Computed values

crystal  symmetry  case  theory  remark  result  experimental value
LaRh3  R-3m  -2% uniaxial strain along [11-20]  PBEsol  -  atomic volume 17.5 Å³ per atom  unstrained LaRh3 (R-3m): volume 18.06 Å³/atom (diffraction)
Hf₃ZrS₇Se  Cm  -  PBE  -  electron effective mass m* 0.50 m_0  -
In₃Ga₂AlP₆  Cm  -  PET-OMAD-S (machine-learned potential)  -  B0 71 GPa  -
In₂AlTe₂S₂  P3m1  -  optB88-vdW  -  electronic density of states at the Fermi level N(EF) 0.418 states/eV per atom  -
BaPbH₆  R3̄m  -  SevenNet-0 (machine-learned potential)  -  single-crystal elastic constant C11 55.46 GPa; single-crystal elastic constant C12 27.10 GPa; single-crystal elastic constant C13 6.66 GPa; single-crystal elastic constant C33 68.92 GPa; single-crystal elastic constant C44 -1.60 GPa  -
β-GaN  -  -  PBE+D2  -  ⟨ε∞⟩ 6.165  electronic permittivity 5.35 (zinc blende, single crystal, 300 K)
AlBN2  P-3m1  -  PBE+D3(BJ)  -  a 2.868 angstrom; cell parameter along the c axis 13.74 angstrom; density 2.232 g/cm^3; average nearest-neighbor distance 1.656 angstrom; shortest center-to-vertex distance in the Al coordination polyhedron 1.656 angstrom; longest Al–neighbour distance in the first coordination sphere 1.656 angstrom  -
RbScTi2O6  I-42m  -  MACE-MPA-0 (machine-learned potential)  -  formation energy -2.91 eV atom⁻¹  -
SnGeSi₂O₈  Cmm2  -  PBE  -  atomic volume 9.5 Å³ per atom  -
MgSn₅Se₆  Cmm2  -  PET-MAD-S 1.6 (machine-learned potential)  -  atomic volume 28.1 Å³ per atom  -
Pb₅S₂Se₂Te  R3̄m  -  PET-OMat-S (machine-learned potential)  -  formation energy -0.52 eV atom⁻¹  -
Pb₅S₄Se  I4/mmm  -  LDA  doubtful: the gap is so narrow that the bands may be crossed or inverted  computed bandgap energy 0.02 eV  -
TaSi₃Ge₄  P4̄3m  -  SevenNet-0 (machine-learned potential)  without LO-TO splitting  maximum zone-center phonon frequency (no LO-TO splitting) 327 cm^-1  -
Hg₃PO₄I  P2₁3  -  revTPSS  doubtful: it includes the strain energy of another functional's geometry  formation energy -1.02 eV atom⁻¹  -
ZnSiO₃  Imm2  started as Cm  PBEsol  -  ΔE relative to Imm2 0.010 meV/atom  -
Ti₂Ta₂Si₃Ge  Pmm2  -  PBEsol  -  a 3.466 angstrom; b 7.641 angstrom; cell parameter along the c axis 4.620 angstrom; density 8.340 g/cm^3; average nearest-neighbor distance 2.575 angstrom; shortest center-to-vertex distance in the Si coordination polyhedron 2.548 angstrom  -
PbGeCS  P3m1  -1% biaxial strain in the (0001) plane  PBE+D3  -  atomic volume 20.5 Å³ per atom  -
cubic BaTiO₃  -  +2.4% biaxial strain in the (001) plane, other dimensions held  PW91  -  electron effective mass m* 0.64 m_0  BaTiO3 (P4mm): electron mass 6.5 m_e (n-type)
LuNbO₄  P4̄m2  -  GW (G0W0@PBE)  doubtful: the step to a band edge, which was taken from another method's bands, may not hold here  computed Eg (direct) 1.606 eV  -
WMoO₆  P4mm  -  r2SCAN  -  atomic volume 14.0 Å³ per atom  -
Ag2InGaTe4  Fmm2  -  PET-OMAD-S (machine-learned potential)  -  B0 45 GPa  -
As₂Se₃  R3̄m  -  PBE+D3(BJ)  -  atomic volume 22.3 Å³ per atom  As2Se3 (P21/c): volume 25.62 Å³/atom (diffraction)
LiAgV2O4  P2/m  -  PBE  -  DOS within ~0.2 eV of EF 0.572 states/eV per atom; spin polarisation near the Fermi level 98.57 %; maximum atom-resolved spin moment 1.787 μ_B  -
Ag₃Zn₃Sn₂  Pm  -  r2SCAN  -  DOS within ~0.2 eV of EF 0.282 states/eV per atom  -